1. CdPO<sub>3</sub> [R3]: PBE+D3 mean atomic volume 15.9 Å^3/atom
2. InGaNAs [P3m1]: DFT-r2SCAN lattice parameter a 3.767 angstrom, c lattice constant 6.180 angstrom
3. HfNbZr<sub>4</sub>Ti<sub>2</sub>Si<sub>8</sub> [Pm]: DFT-PBE calculated electronic band gap 0.00 eV
4. Ge<sub>11</sub>AsSi<sub>4</sub> [Cm], two dopants in close proximity: DFT-PBEsol minimum As–As separation 3.889 angstrom
5. hR3-calcium disilicide (10-11) surface, slab thickness = 19.4 Å: DFT-r2SCAN vacuum work function 3.95 eV
6. Ti3Nb2N5 [Immm], (001) surface, 22.8 Å film: r2SCAN+rVV10 vacuum work function 3.44 eV
7. titanium monosilicide (TiSi) [Cmmm], (010) surface, slab thickness = 8.4 Å: DFT-PBE mean density of states in a window of roughly ±0.2 eV centred on E<sub>F</sub> 0.869 states/eV per atom
8. MoReS<sub>2</sub>Te<sub>2</sub> [Imm2]: revTPSS mean density of states in a window of roughly ±0.4 eV centred on E<sub>F</sub> 0.391 states/eV per atom
9. iron(III) oxychloride (FeOCl) [P2/c]: r2SCAN+rVV10 maximum site-projected spin moment 3.699 Bohr magnetons
10. A15 Mo3Pt [Pm-3n], neutral Pt vacancy, 32-atom cell: SCAN mean density of states in a window of roughly ±0.4 eV centred on E<sub>F</sub> 0.920 states/eV per atom
11. ZrSiC<sub>2</sub> [R3m], neutral silicon monovacancy, simulation box of 28 atoms: DFT (LDA) net μ<sub>spin</sub> per cell 0.014 Bohr magnetons, maximum site-projected spin moment 0.002 Bohr magnetons
12. stishovite (SiO2) [P42/mnm]: PBE0@PBE calculated electronic band gap 7.90 eV [experimental value: optical gap = 8.75 eV (single crystal, 290 K, optical absorption threshold)]